Calculated properties

| Formula | Space group | System | Method | Atomic volume [Å³/atom] | measured |
|---|---|---|---|---|---|
| A15 Nb₃Sb | - | -3.6% uniaxial strain along [001] | DFT-r2SCAN | 18.1 | unstrained Nb3Sb (Pm-3n): volume 18.19 Å³/atom (diffraction) |
| 4H-SZn | - | started as P63mc | DFT-PBE | 20.1 | volume 19.81 Å³/atom (4-layer polytype, diffraction) |
| LiIn | Pm-3m | - | PET-OMat-S (machine-learned potential) | 19.8 | LiIn (Fd-3m): volume 19.53 Å³/atom (diffraction) |
| BeS₄Zn₃ | P-43m, No. 215 | - | PET-OMAD-S (machine-learned potential) | 17.8 | - |
| antifluorite Mg₂Si | - | -0.5% biaxial strain in the (110) plane | DFT-PBEsol | 20.9 | unstrained Mg2Si (Fm-3m): volume 21.22 Å³/atom (diffraction) |
| alpha-rhombohedral B | - | - | DFT-r2SCAN | 7.2 | volume 7.32 Å³/atom (diffraction) |
| ScGe | Cmcm | - | PET-MAD-S 1.6 (machine-learned potential) | 19.1 | - |
| cubic AlAs | - | +3% uniaxial strain along [001] | SevenNet-0 (machine-learned potential) | 23.7 | unstrained AlAs (F-43m): volume 22.67 Å³/atom (diffraction) |
| zinc-blende CdTe | F-43m | -2.4% biaxial strain in the (001) plane | PET-OMAD-S (machine-learned potential) | 33.7 | unstrained CdTe (F-43m): volume 34.01 Å³/atom (diffraction) |
| C₄Hf₂NbTa | P4/mmm, No. 123 | - | MACE-MPA-0 (machine-learned potential) | 11.9 | - |
| ordered Ge₀.₅Si₀.₅C | P-4m2, No. 115 | - | PET-MAD-S 1.6+D3(BJ) (machine-learned potential) | 11.0 | - |
| AlNTi₂ MAX phase | - | -3% biaxial strain in the (0001) plane | DFT-PBEsol | 12.3 | - |
| Pt2Si | I4/mmm | at 7.5 GPa | optB88-vdW | 15.4 | Pt2Si (I4/mmm) at ambient pressure: volume 15.49 Å³/atom (diffraction) |
| Sb₂SnZn | I-42d, No. 122 | - | DFT-PBEsol | 31.1 | - |
| α-Ti | - | -1.2% biaxial strain in the (0001) plane | PET-OMAD-S (machine-learned potential) | 16.5 | unstrained Ti (P63/mmc): volume 17.64 Å³/atom (diffraction) |
| CdS | P63/mmc | - | r²SCAN+D4 | 20.4 | CdS (F-43m): volume 24.81 Å³/atom (diffraction) |
| antifluorite Be₂C | - | -1.6% biaxial strain in the (001) plane | DFT-PBEsol | 6.5 | unstrained Be2C (Fm-3m): volume 6.77 Å³/atom (diffraction) |
| GeO2 | Fm-3m | - | DFT-PBEsol | 9.1 | GeO2 (P42/mnm): volume 9.20 Å³/atom (diffraction) |
| ZrHf3C4 | Pmmm | - | DFT-r2SCAN | 12.6 | - |
| Co₆NbW | P-6m2, No. 187 | - | WC | 11.4 | - |
| ordered W₀.₆Mo₀.₄ | R-3m, No. 166 | - | SevenNet-l3i5 (machine-learned potential) | 16.1 | - |
| cubic Rb₃Sb | - | - | DFT-PBEsol | 42.0 | - |
| PdTe₂ | P-3m1, No. 164 | +0.8% biaxial strain in the (0001) plane | SevenNet-0 (machine-learned potential) | 25.7 | unstrained PdTe2 (P-3m1): volume 23.90 Å³/atom (113 K, diffraction) |
| ordered Hf₀.₇₅Ti₀.₂₅B₂ | P6/mmm, No. 191 | - | DFT (LDA) | 9.2 | - |
| OZn | F-43m, No. 216 | - | PET-OMat-S (machine-learned potential) | 12.4 | OZn (P63mc): volume 11.90 Å³/atom (293 K, diffraction) |
| MgZnO2 | R3m | - | DFT-PBEsol | 11.8 | - |
| InGaN2 | R3m | -1.5% uniaxial strain along [0001] | DFT-PBEsol | 13.3 | - |
| ordered GaP₀.₇₅As₀.₂₅ | P-4m2, No. 115 | - | GFN1-xTB (tight binding) | 22.9 | - |
| ordered Ge₀.₂₅Si₀.₇₅ | P-4m2, No. 115 | - | GFN1-xTB (tight binding) | 22.6 | - |
| zincblende CdSe | - | - | PET-OMat-S (machine-learned potential) | 29.9 | CdSe (P63mc): volume 28.05 Å³/atom (diffraction) |
| zinc-blende AlP | F-43m | - | WC | 20.7 | - |
| halite (ClNa) | - | - | DFT-PBEsol | 22.0 | volume 22.43 Å³/atom (diffraction) |